Calculated properties

When ScPS2Se2 [P1] is calculated with DD-r2SCANH, the calculated energy gap is 2.05 eV.
When R-Nb2O5 (+2.4% strain along the [001] axis, no transverse cell relaxation) is calculated with DFT (PBEsol), the calculated energy gap is 2.36 eV. Experiment gives Nb2O5 (phase not stated) a band gap of 3.4 eV (n-type).
We ran DFT (PBEsol) on HfZr2Pt4Bi4 [I-42m] (remark: doubtful: the gap is so narrow that the bands may be crossed or inverted) and found that its calculated energy gap is 0.14 eV.
We ran r2SCAN meta-GGA on Pb2RuTaO6 [P4/mmm] ((110) in-plane biaxial strain of +1%) and found that its calculated energy gap is 0.00 eV.
We ran DFT (PBEsol) on Cu4MgSn [C2/m] and found that its calculated energy gap is 0.00 eV.
When GeSi10C5 [P3m1] (at a pressure of 8 GPa) is calculated with DFT (PBEsol), the calculated energy gap is 0.00 eV.
We ran GW (G₀W₀@HSE06) on Mg2AgAlTe4 [I-42m] ((100) in-plane biaxial strain of -1%) and found that its calculated energy gap is 3.18 eV.
We ran optB88-vdW on CoGeSi [P63/mmc] and found that its calculated energy gap is 0.00 eV.
When PbPtO4 [I41md] (constrained to the SnPtO4 lattice) is calculated with r2SCAN meta-GGA, the calculated energy gap is 0.98 eV.
We ran r2SCAN+D3(BJ) on GeS2 [P42/nmc] (at a pressure of 1 GPa) and found that its calculated energy gap is 1.59 eV. Experimentally, GeS2 (phase not stated) at ambient pressure has a band gap of 3.4 eV.
We ran BLYP on LaRuIrAsP [C222] and found that its calculated energy gap is 0.00 eV.
We ran DFT (PBEsol) on NbZr2SiC4 [P3m1] and found that its calculated energy gap is 0.00 eV.
When C13H10N4O5 [C2] is calculated with r2SCAN+D4, the calculated energy gap is 2.04 eV.
We ran DFT (PBEsol) on Ni8B3C [P422] ((110) in-plane biaxial strain of +2.4%) and found that its calculated energy gap is 0.00 eV.
We ran vdW-DF3-opt1 on ZrS [P4/nmm] (+2% uniaxial strain along [100]) and found that its calculated energy gap is 0.00 eV. Measurements on unstrained ZrS (NaCl type, Fm-3m) find a band gap of 0 eV (a metal, no gap).
When Y3Ta2N5O2 [I4/mmm] (at 15 GPa) is calculated with HSE06 hybrid DFT, the calculated energy gap is 1.28 eV.
We ran HSE06 hybrid DFT on Zn8SeTe7 [Pmm2] (+1.2% shear deformation between [100] and [001]) and found that its calculated energy gap is 1.97 eV.
We ran DFT-LDA on Nb2Pt3 [P3m1] (at 12 GPa) and found that its calculated energy gap is 0.00 eV.
When PbCa3S4 [Cmmm] is calculated with HSE06 hybrid DFT, the calculated energy gap is 3.14 eV.
We ran DFT (PBEsol) on PtCu2Te6 [P-31m] and found that its calculated energy gap is 0.00 eV.
We ran HSE06 hybrid DFT on Co2PdSiO4 [Fmm2] ((001) in-plane biaxial strain of +1.5%) and found that its calculated energy gap is 0.78 eV.
We ran HSE06 hybrid DFT on Nb5Se4 [I4/m] (+2% biaxial strain in the (110) plane) and found that its calculated energy gap is 0.00 eV. In experiments on unstrained Nb5Se4 (I4/m), the band gap is 0 eV (a metal, no gap).
When LuVN2 [P63/mmc] (constrained to the LuNbN2 lattice) is calculated with HSE06 hybrid DFT, the calculated energy gap is 0.62 eV.
We ran SCAN on ZrGe [Pnma] (at 8 GPa) and found that its calculated energy gap is 0.00 eV. In experiments on ZrGe (Pnma) at ambient pressure, the band gap is 0 eV (metallic, no gap).